According to GGA-PBEsol, GaB$_{3}$N$_{2}$As$_{2}$ [P3m1] has a density of 5.202 g/cm³, a mean distance to the nearest neighbour of 1.848 Å, a lattice constant a of 3.151 Å, a lattice constant c of 10.39 Å and a mean distance from the As site to its 4 nearest neighbours of 2.006 Å.
At the EAM (force field) level, Al [Im-3m] shows a volume of 16.9 Å³ per atom. When Al (Fm-3m) is measured, the volume is 16.41 Å³/atom (diffraction).
At the DFT-LDA level, PbSnP$_{2}$ [R3m] (remark: without LO-TO splitting) shows a highest zone-center phonon of 376 cm⁻¹.
At the MACE-MPA-0 (machine-learned potential) level, Ta6GaPb [Pm-3] shows a formation energy of 0.07 eV per atom.
At the SevenNet-l3i5 (machine-learned potential) level, CoAl$_{2}$Ni [Cm] shows a volume of 12.2 Å³ per atom.
At the DFT-LDA level, silver tetrathiophosphate [Pmn2$_{1}$] (+3.6% biaxial strain parallel to (001), zero out-of-plane strain) shows an electron effective mass of 0.19 electron masses.
At the r²SCAN level, sulphur [P3$_{1}$21] shows a volume of 27.1 Å³ per atom. As measured, S (Fddd) has a volume of 25.52 Å³/atom (diffraction).
According to PET-OMat-S (machine-learned potential), MnCdZn$_{2}$O$_{4}$ [P3m1] (remark: without LO-TO splitting) has a highest zone-center phonon of 535 cm⁻¹.
According to GGA-PBEsol, K$_{5}$AgTe$_{3}$ [P$\bar{6}$2m] has a lattice constant a of 9.381 Å, a lattice constant c of 5.017 Å, a density of 2.980 g/cm³ and a mean distance to the nearest neighbour of 3.119 Å.
According to GGA-PBEsol, BaPbTi$_{2}$O$_{6}$ [P4/mmm] has a volume of 12.3 Å³ per atom.
According to RPBE, BaSr$_{2}$P$_{2}$O$_{8}$ [R$\bar{3}$m] (+4.5% biaxial strain parallel to (0001), zero out-of-plane strain) has a hole mass (harmonic mean over directions) of 2.507 m_e.
According to GGA-PBEsol, CuIn [R-3m] has a density of states within about 0.2 eV of the Fermi level of 0.368 states/eV per atom and a mean Fermi velocity of 11.83 10⁵ m/s.
At the PET-OMat-S (machine-learned potential) level, Al$_{3}$NPAs [P3m1] shows an elastic constant C44 of 38.91 GPa.
At the PBE+D3(BJ) level, Bi8Te9 [R-3m] (+2.25% uniaxial strain along [11-20]) shows an energy relative to the unstrained cell of 2.357 meV/atom and a uniaxial stress, positive in tension of 0.992 GPa.
According to DFT-LDA, Zn$_{2}$SSe [P4/mmm] (under 2 GPa pressure) has a volume of 16.3 Å³ per atom.
According to SCAN, SnSb$_{7}$ [R3m] has a volume of 29.4 Å³ per atom.
According to r²SCAN, Zn$_{5}$S$_{4}$Se [I$\bar{4}$m2] (ε$_{biax}$ = +2.4% in the (001) plane) has a hole mass (harmonic mean over directions) of 0.413 m_e, an energy relative to the unstrained cell of 6.285 meV/atom and a mean in-plane stress, positive in tension of 2.093 GPa.
According to GGA-PBEsol, Cd$_{2}$PI [R3m] (ε$_{biax}$ = +0.75% in the (0001) plane) has an energy relative to the unstrained cell of 0.934 meV/atom and a mean in-plane stress, positive in tension of 0.721 GPa.
At the GFN1-xTB (tight binding) level, AlB$_{4}$P$_{5}$ [Cm] shows a hole mass (harmonic mean over directions) of 0.262 m_e.
At the GGA-PBE level, Ho$_{12}$Mn$_{2}$Pb$_{3}$ [I4/mmm] shows a formation energy of -0.20 eV per atom.
According to PET-OMat-S (machine-learned potential), Hf3ZrN4 [C2/m] (-1% uniaxial strain along [001]) has a volume of 11.7 Å³ per atom.
According to r²SCAN, LaBi$_{2}$AlO$_{6}$ [Pmn2$_{1}$] has an electron effective mass of 0.89 electron masses.
According to DFT-LDA, IrCo$_{3}$ [Cmmm] (ε$_{biax}$ = +3% in the (001) plane) has a density of states within about 0.2 eV of the Fermi level of 1.456 states/eV per atom, a mean Fermi velocity of 2.857 10⁵ m/s, a spin polarisation near the Fermi level of -32.99 % and a largest spin moment on one atom of 1.736 μB.
At the PBE+D3 level, BaCaF2Cl2 [R3m] shows an elastic constant C33 of 77.72 GPa and an elastic constant C44 of 5.12 GPa.
At the r²SCAN level, Mg2STe [P3m1] shows a formation energy of -1.29 eV per atom.
According to GLLB-SC, zinc-blende SiGe [F-43m] (+1.5% biaxial strain in the (001) plane, other dimensions held) (remark: doubtful: the result may have an error that comes from the set-up or the analysis) has an electron effective mass of 0.29 electron masses.
At the GFN1-xTB (tight binding) level, Ga2PAs [Cm] (+3% uniaxial strain along [100], other dimensions held) shows an energy relative to the unstrained cell of 7.134 meV/atom and a uniaxial stress, positive in tension of 3.188 GPa.
According to GGA-PBEsol, InCuOTe [Pmm2] (under 0.5 GPa pressure) has a lattice constant a of 3.814 Å, a lattice constant b of 4.000 Å, a lattice constant c of 5.307 Å, a density of 6.604 g/cm³, a mean distance to the nearest neighbour of 2.231 Å and a shortest distance from Te to its first shell of neighbours of 2.525 Å.
At the DFT-LDA level, KScO$_{2}$ [R$\bar{3}$m] ([1$\bar{1}$00] axis strained uniaxially by -1.5%) shows a volume of 12.8 Å³ per atom.
At the PET-OMat-S (machine-learned potential) level, Ta$_{2}$NbN$_{3}$ [P6$_{3}$/mmc] shows an elastic constant C44 of 209.9 GPa.
According to DFT-LDA, CrTiCN [R3m] has a magnetic moment of 0.19 μB per atom.
According to DFT-LDA, HfWTi$_{2}$O$_{8}$ [Pmm2] (ε$_{biax}$ = +0.75% in the (001) plane) has a computed band gap of 0.00 eV.